Computed values

[DFT (r2SCAN)] GaAl4P5 (Cm): calculated max. energy gap near EF = 1.868 eV, calculated occupied-unoccupied gap = 1.868 eV
[PBE0@PBE] Al7Te10 (R32): calculated max. energy gap near EF = 2.910 eV, calculated occupied-unoccupied gap = 2.910 eV
[PBE+D3(BJ)] WMoSe3Te (P3m1): calculated max. energy gap near EF = 0.622 eV, calculated occupied-unoccupied gap = 0.622 eV
[PBE0@PBE] chalcopyrite magnesium silicon arsenide: calculated max. energy gap near EF = 2.362 eV, calculated occupied-unoccupied gap = 2.362 eV [lab value: band gap 1.83 eV]